At the HSE06 hybrid DFT level, ordered Rb2NaP0.5As0.5 (No. 187) (on the lattice of K4Na2PAs) (remark: without LO-TO splitting) shows a highest Γ-point phonon frequency of 186 cm⁻¹. At the vdW-DF-cx level, tin diselenide (No. 166) (at 4.5 GPa) (remark: without LO-TO splitting) shows a highest Γ-point phonon frequency of 250 cm⁻¹. According to PET-OMat-S (machine-learned potential), TaYGe (No. 129) (remark: without LO-TO splitting) has a highest Γ-point phonon frequency of 198 cm⁻¹. According to MACE-MPA-0 (machine-learned potential), AlCa3O (No. 221) (-0.5% uniaxial strain along [110]) (remark: without LO-TO splitting) has a highest Γ-point phonon frequency of 263 cm⁻¹. According to r2SCAN meta-GGA, B4N2PAs (No. 25) (remark: without LO-TO splitting) has a highest Γ-point phonon frequency of 954 cm⁻¹. At the r2SCAN meta-GGA level, Al3Pt2La (No. 191) (remark: without LO-TO splitting) shows a highest Γ-point phonon frequency of 399 cm⁻¹. At the DFT (PBEsol) level, AgCuLa2Mg2P4 (No. 8) (remark: without LO-TO splitting) shows a highest Γ-point phonon frequency of 352 cm⁻¹. According to r2SCAN meta-GGA, GaGeO3 (No. 162) (-3.6% uniaxial strain along [11-20]) (remark: without LO-TO splitting) has a highest Γ-point phonon frequency of 816 cm⁻¹. According to DFT (PBEsol), vanadium(III) sulfide (No. 167) (at 4 GPa) (remark: without LO-TO splitting) has a highest Γ-point phonon frequency of 463 cm⁻¹. At the HISS level, Sc2YLi3S3Te3 (No. 157) (+1.6% biaxial strain in the (10-10) plane) (remark: without LO-TO splitting) shows a highest Γ-point phonon frequency of 369 cm⁻¹. At the DFT (PBEsol) level, CuPt-ordered Ga0.5Al0.5As (at 2 GPa) (remark: without LO-TO splitting) shows a highest Γ-point phonon frequency of 370 cm⁻¹. At the HISS level, Mg5S4Te (I-4m2) (+2.25% biaxial strain in the (001) plane) (remark: without LO-TO splitting) shows a highest Γ-point phonon frequency of 383 cm⁻¹. At the DFT (PBEsol) level, monoclinic tungsten diphosphide (+3% uniaxial strain along [100], other dimensions held) (remark: without LO-TO splitting) shows a highest Γ-point phonon frequency of 444 cm⁻¹. Measurements on unstrained WP2 (C2/m) find a highest zone-centre phonon of 508 cm⁻¹ (single crystal, Raman scattering). At the DFT (PBEsol) level, RhPtCuAl (Pmmm) (remark: without LO-TO splitting) shows a highest Γ-point phonon frequency of 294 cm⁻¹. According to DFT (PBEsol), ordered In0.8Ga0.2P0.4Sb0.6 (No. 160) (+2% biaxial strain in the (0001) plane, other dimensions held) (remark: without LO-TO splitting) has a highest Γ-point phonon frequency of 320 cm⁻¹. According to DFT-LDA, AgHS (No. 39) (+0.75% biaxial strain in the (100) plane) (remark: doubtful: it relaxed to a cell whose proportions differ from the given one's by over 8%; without LO-TO splitting) has a highest Γ-point phonon frequency of 2117 cm⁻¹.